First-principles data

crystal & symmetry & system & theory & remark & result & expt. \\
\hline
AlInSi$_2$O$_7$ & C2, #5 & - & r²SCAN+rVV10 & - & electron effective mass 0.45 electron masses & - \\
ZrNbCSi & P$\bar{3}$m1, #164 & on the lattice of ZrNbCGe & PBEsol & - & density of states within about 0.2 eV of the Fermi level 0.382 states/eV per atom & - \\
TiMo$_3$Si$_2$C$_6$ & P3m1, #156 & +1.5% uniaxial strain along [0001] & HSE06 & - & calculated band gap 0.00 eV & - \\
alpha-Pt$_2$Si & - & -1% uniaxial strain along [001] & AM05 & - & volume 15.2 Å³ per atom & unstrained Pt2Si (I4/mmm): volume = 15.49 Å³/atom (diffraction) \\
NbVAu8 & Cmmm & - & PBEsol & - & lowest optical phonon at the zone centre (negative if imaginary) 46.95 cm⁻¹ & - \\
Ba$_2$LaTaO$_6$ & R$\bar{3}$, #148 & +2.4% biaxial strain in the (10-10) plane & r2SCAN & - & calculated smallest direct gap 4.168 eV & - \\
Ta$_4$Cr & R$\bar{3}$m, #166 & - & OFR2 & - & volume 16.5 Å³ per atom & - \\
GaAl2N3 & I-4m2 & +0.8% uniaxial strain along [100] & PET-OMat-S (machine-learned potential) & - & energy relative to the unstrained cell 0.654 meV/atom; uniaxial stress, positive in tension 2.386 GPa & - \\
FeIn & Pm$\bar{3}$m, #221 & - & r2SCAN & - & density 8.720 g/cm³; mean distance to the nearest neighbour 2.764 Å; lattice constant a 3.191 Å; mean distance from the In site to its 8 nearest neighbours 2.764 Å & - \\
L12 ZrAl3 & Pm-3m & - & LDA & - & density of states within about 0.2 eV of the Fermi level 0.452 states/eV per atom; mean Fermi velocity 7.170 10⁵ m/s & - \\
CuAu2Zn3 & P4/mmm & - & HSE06 & - & formation energy -0.21 eV per atom & - \\
ilmenite NiTiO$_3$ & R$\bar{3}$, #148 & -0.5% uniaxial strain along [0001] & PBEsol & not the ground state & largest spin moment on one atom 1.504 μB; energy relative to the unstrained cell 0.158 meV/atom; uniaxial stress, positive in tension -1.027 GPa & unstrained NiTiO3 (R-3): ordered moment = 2.25 μB (for Ni) \\
YHSeS & Pm, #6 & - & HSE06+D3 & - & highest zone-centre vibration of the computed cell 2673 cm⁻¹; energy of mixing from YHSe2 and YHS2 in the Pmn21 structure 9.158 meV/atom & - \\
Li$_2$SiF$_6$ & P$\bar{3}$1m, #162 & - & PBEsol & - & elastic constant C33 162.6 GPa; elastic constant C44 36.75 GPa; Poisson's ratio (Hill average) 0.235; longitudinal speed of sound in a polycrystal 6.195 km/s; transverse speed of sound in a polycrystal 3.644 km/s; elastic Debye temperature 574.2 K & - \\
SrCuIrGe2 & I-4m2 & - & r2SCAN & - & density of states within about 0.2 eV of the Fermi level 0.479 states/eV per atom; Drude plasma energy (mean over directions) 4.966 eV; Drude plasma energy (in the basal plane) 5.060 eV; Drude plasma energy (along c) 4.773 eV; resistivity times mean free path, ρλ (mean over directions) 13.26 10⁻¹⁶ Ω m²; resistivity times mean free path, ρλ (in the basal plane) 12.40 10⁻¹⁶ Ω m² & - \\
SnHfS$_2$Se$_2$ & C2, #5 & - & PET-OMAD-S (machine-learned potential) & - & volume 27.0 Å³ per atom & - \\
LaZn$_3$Ge & I4mm, #107 & - & BEEF-vdW & - & volume 20.1 Å³ per atom & - \\
K$_2$Ag$_2$ThS$_4$ & C2/m, #12 & - & r2SCAN & - & lattice constant a 15.10 Å; lattice constant b 4.173 Å; lattice constant c 7.724 Å; density 4.778 g/cm³; mean distance to the nearest neighbour 2.751 Å; β of the conventional cell 110.9 ° & - \\
LaPt5Al2 & I4/mmm & - & PET-OMat-S (machine-learned potential) & - & volume 16.9 Å³ per atom & - \\
Ta$_2$NbW$_3$ & Cmmm, #65 & - & MACE-MPA-0 (machine-learned potential) & - & lowest optical phonon at the zone centre (negative if imaginary) 53.32 cm⁻¹ & - \\
Ti$_3$Mg$_2$ & R$\bar{3}$m, #166 & -1.6% biaxial strain in the (0001) plane & EAM (force field) & - & volume 19.0 Å³ per atom & - \\
KLaO$_2$ & R$\bar{3}$m, #166 & - & r²SCAN+D3(BJ) & doubtful & hole mass (harmonic mean over directions) 1.536 m_e & - \\
InBi & P4/nmm, #129 & +0.75% shear strain between [100] and [001] & r2SCAN & doubtful: it relaxed to a cell whose proportions differ from the given one's by over 8% & calculated band gap 0.00 eV & - \\
VTi$_2$S$_3$Se$_3$ & P3m1, #156 & - & PBEsol+DMFT & - & largest lasting moment of a d shell in the paramagnet 0.748 μB; largest instantaneous moment of a d shell 1.969 μB; mass enhancement of the quasiparticles 1.695 & - \\